Calculated properties

crystal & space group & case & theory & remark & result & expt. \\
\hline
In₂GaNAs₂ & P3m1, No. 156 & neutral antisite N on the As sublattice (N_As) (next to 4 In), 24-atom host supercell & r2SCAN & doubtful & N(E) within ~0.4 eV of EF 0.092 states/eV per atom & - \\
InNbP2Br2 & Pm & sheet, 1 layer & SevenNet-0+D3(BJ) (machine-learned potential) & - & formation energy from the elements -0.43 eV per atom & - \\
alpha-quartz silica & - & N incorporated on the O sublattice (N_O), 16.7% N doping & PBEsol & - & cell length c 5.476 Å; average distance from the impurity site to the 2 nearest atoms 1.704 Å; relative change in volume per atom 2.353 % & - \\
Zr₄CN₃ & Pm3̄m, No. 221 & - & r2SCAN & doubtful: it includes the strain energy of another functional's geometry & formation energy from the elements -1.79 eV per atom & - \\
antimony telluride & - & neutral Te-site vacancy (V_Te) (3-fold site) in a sheet, Sb-rich, in-plane εxx = εyy = -2%, 45 atoms per cell & PW91 & doubtful: it includes the strain energy of another functional's geometry & formation energy 1.07 eV & - \\
silicon carbide & Pm, No. 6 & N incorporated on the C sublattice (N_C) (site 2 of 6), substitution level 1/12 & TPSS & - & N(E) within ~0.4 eV of EF 0.036 states/eV per atom & - \\
SnGeSeTe & R3m, No. 160 & - & PBE & - & minimum optical phonon frequency ω_min at the Γ point (imaginary modes negative) 59.26 cm-1 & - \\
(001) ordered Si₀.₅Ge₀.₅ surface & C2/c, No. 15 & hydrogen-terminated film, 8.3 Å thick & LDA & doubtful: it includes the strain energy of another functional's geometry & surface formation energy with respect to the bulk and H₂ molecules 0.230 J m⁻² & - \\
(110) thortveitite-type indium germanate surface & C2/m, No. 12 & slab thickness = 15.9 Å & SevenNet-l3i5 (machine-learned potential) & - & surface formation energy 0.76 J m⁻² & - \\
Tl₂NiSnTe₄ & I4̄2m, No. 121 & - & PET-OMat-S (machine-learned potential) & doubtful: it relaxed to a cell whose proportions differ from the given one's by over 8%; without LO-TO splitting & ω_max(Γ) 213 cm-1 & - \\
ordered Ga₀.₅Al₀.₅P & Cm, No. 8 & neutral P-site vacancy (V_P) (site 3 of 6), 36-atom host supercell & PBEsol & doubtful: the moment doesn't fit the electron count, so bands are partly filled on this k-mesh & total spin moment per cell 0.772 Bohr magnetons; highest spin magnetic moment among all atomic sites 0.094 Bohr magnetons & - \\
TiWAl₂Sn₂ & Cc, No. 9 & - & PBEsol & - & N(E) within ~0.4 eV of EF 0.543 states/eV per atom & - \\
InSc₂AlN₄ & P4̄m2, No. 115 & - & r2SCAN & - & a-axis lattice constant 3.403 Å; cell length c 9.446 Å & - \\
Zr2SSe3 & Cm & - & r²SCAN+D3(BJ) & - & calculated minimum direct band gap 0.753 eV & - \\
(112̄0) ordered Mg₀.₅Zn₀.₅Se surface & P3m1, No. 156 & slab thickness = 4.1 Å & PET-OMAD-S (machine-learned potential) & - & surface formation energy 0.35 J m⁻² & - \\
Cd₂ZnTe₃ & Cmc2₁, No. 36 & - & PBEsol & - & directionally averaged hole effective mass (harmonic mean) 0.176 m_0 & - \\
(100) RbZrFeAs₂ surface & I4̄m2, No. 119 & slab thickness = 4.2 Å & PBEsol & - & electron work function 3.41 eV & - \\
cobalt ferrite & Fd3̄m, No. 227 & - & MACE-MPA-0 (machine-learned potential) & - & V/N 11.4 Å³/atom & - \\
ordered ZnSe₀.₅Te₀.₅ & P3m1, No. 156 & - & PW91 & - & bulk modulus K 46 GPa & - \\
Rh2CdSn & Fm-3m & neutral Cd vacancy, 32-atom cell, from the pure elements & PET-OMAD-S (machine-learned potential) & - & formation energy 0.89 eV & - \\
HfPtSi₂ & Pmc2₁, No. 26 & - & PET-MAD-S 1.6 (machine-learned potential) & - & minimum optical phonon frequency ω_min at the Γ point (imaginary modes negative) 49.17 cm-1 & - \\
In2AsSb & P-4m2 & - & revPBE+D3(BJ) & - & calculated band-gap energy 0.00 eV & InAs0.50Sb0.50 (alloy, zinc blende, F-43m): band gap 0.11 eV (film, 5 K, magneto-infrared transmission) \\
(100) D023-ZrGa₃ surface & - & slab thickness = 8.0 Å & PBE & - & mean nearest-neighbour distance 2.727 Å; slab thickness d between the centres of the outermost atoms 6.275 Å; min. internuclear distance 2.580 Å & - \\
(100) TiTa₂Nb₂N₅ surface & C2/m, No. 12 & slab thickness = 10.4 Å & PBE & - & N(E) within ~0.2 eV of EF 0.427 states/eV per atom & - \\